Calculated properties

Compound, Symmetry, System, Theory, Remark, Result, experiment
tetragonal Fe2NiPb, P4/mmm, -, DFT (PBEsol), -, elastic stiffness constant C12 176.2 GPa; elastic stiffness constant C13 101.6 GPa; elastic stiffness constant C33 208.5 GPa; elastic stiffness constant C44 64.95 GPa; largest on-site spin moment 2.432 μB; Poisson's ratio (Voigt–Reuss–Hill average) 0.360, -
orthorhombic MgZn2HgSe4, Aem2, -, PET-OMAD-S (machine-learned potential), -, E_form -0.68 eV atom⁻¹, -
trigonal RuCoCu2Al6, P3m1, -, LAK, -, N(E) within ~0.2 eV of EF 0.344 states/eV per atom, -
hexagonal FePtSi, P6_3/mmc, -, PET-OMat-S (machine-learned potential), without LO-TO splitting, ω_max(Γ) 317 cm⁻¹, -
tetragonal ZnLuAlS4, I-4, -, DFT (PBEsol), without LO-TO splitting, ω_max(Γ) 472 cm⁻¹, -
tetragonal MnNi6Ga, P4/mmm, -, SevenNet-0 (machine-learned potential), -, elastic stiffness constant C44 71.99 GPa; Poisson's ratio (Voigt–Reuss–Hill average) 0.349; longitudinal wave speed cL in a polycrystal 4.955 km/s; polycrystalline transverse sound velocity 2.388 km/s; θD from the mean sound velocity 356.6 K, -
orthorhombic Zn3STe2, C222, -, Stillinger-Weber (force field), doubtful: it relaxed to a cell whose proportions differ from the given one's by over 8%; without LO-TO splitting, ω_max(Γ) 399 cm⁻¹, -
α-nickel(II) sulfide, P6_3/mmc, -, DFT-LDA, -, atomic volume 12.3 Å³/atom, volume = 13.60 Å³/atom (diffraction)
cubic MoCu, Pm-3m, -, hybrid DFT (HSE06), -, N(E) within ~0.2 eV of EF 0.844 states/eV per atom; Fermi-surface average of vF 5.584 10⁵ m/s, -
triclinic C18H4F4N4Se4, P-1, at the lattice parameters of C18H4F4N4S4, rVV10, -, electron band mass 1.93 mₑ, -
Sn3N4, Pnma, -, DFT-LDA, -, calculated minimum direct band gap 0.472 eV, "Sn3N4 (Fd-3m): band gap = 1.6 eV (powder, soft X-ray absorption and emission spectroscopy)"
tetragonal SrAuTeF, P4/nmm, -, PET-MAD-S 1.6+D3(BJ) (machine-learned potential), -, softest optical mode frequency at q = 0 (negative if unstable) -40.38 cm⁻¹, -
tetragonal HfVO4, P4/nmm, -, SevenNet-0 (machine-learned potential), -, atomic volume 10.1 Å³/atom, -
Sc4SbTe3, Pmmm, -, MS-B86bl, doubtful: it includes the strain energy of another functional's geometry, E − E(I4/mmm ordering) 2.016 meV atom⁻¹, -
Ru8Ge, I4/mmm, -, DFT (r2SCAN), -, E_form 0.06 eV atom⁻¹, -
CoPt2Ni9, P-3m1, -, hybrid DFT (HSE06), -, net magnetization 0.91 μB/atom, -